Calculated properties

At the MACE-MPA-0 (machine-learned potential) level, orthorhombic Mn3FeCo2Ni6 in #25 shows a GH of 98.39 GPa, a Hill Young's modulus EH of 247.3 GPa, a Poisson's ratio from the Hill-averaged bulk and shear moduli of 0.257, a longitudinal wave velocity of the polycrystalline aggregate of 6.016 km/s, a speed of sound (shear waves, polycrystal) of 3.441 km/s and a θD from elastic constants of 504.3 K.
According to PBEsol, tetragonal IrNi in #141 has a density of states within about 0.2 eV of the Fermi energy of 1.081 states/eV per atom, an average band velocity magnitude at EF of 3.504 10⁵ m/s, a GH of 149.6 GPa, a Hill Young's modulus EH of 387.5 GPa, a C11 of 433.9 GPa and a C12 of 259.0 GPa.
According to r2SCAN, tetragonal SrAu4Bi4 in #87 has a formation energy per atom of -0.25 eV atom⁻¹.
In experiments on SnO (P4/nmm), the volume is 18.13 Å³/atom (296 K, diffraction). According to LDA, orthorhombic tin(II) oxide in #62 (remark: doubtful: it relaxed to a cell whose proportions differ from the given one's by over 8%) has an atomic volume of 16.7 Å^3/atom.
According to LDA, trigonal Ca3Au2Hg2Sb4 in #164 (remark: doubtful: it includes the strain energy of another functional's geometry) has a formation energy per atom of -0.60 eV atom⁻¹.
According to HSE12s+SOC, hexagonal YRh2Zn3 in #191 has a calculated energy gap of 0.00 eV.
According to PET-OMAD-S (machine-learned potential), tetragonal V5Ru3 in #123 has a formation energy per atom of -0.30 eV atom⁻¹.
According to r2SCAN, a sheet of ZrSnSSe3 has a CBM depth below vacuum of 6.07 eV.
In the lab, unstrained Ca2GeO4 (Pnma) shows a volume of 14.46 Å³/atom (295 K, diffraction). According to rigid-ion Morse (force field), K2NiF4-type Ca2GeO4 in I4/mmm (+1.5% uniaxial strain along [110]) has an atomic volume of 11.8 Å^3/atom.
At the r2SCAN+rVV10 level, orthorhombic carbon ditelluride in #60 (remark: doubtful) shows a directionally averaged hole effective mass (harmonic mean) of 0.364 m₀.
According to r2SCAN+rVV10, rhombohedral SnAsS3 in #148 (at the lattice parameters of SnPS3) has a directionally averaged hole effective mass (harmonic mean) of 0.701 m₀.
At the revTPSS level, TlNbO4 in P2/c (remark: doubtful: it includes the strain energy of another functional's geometry) shows a formation energy per atom of -1.69 eV atom⁻¹.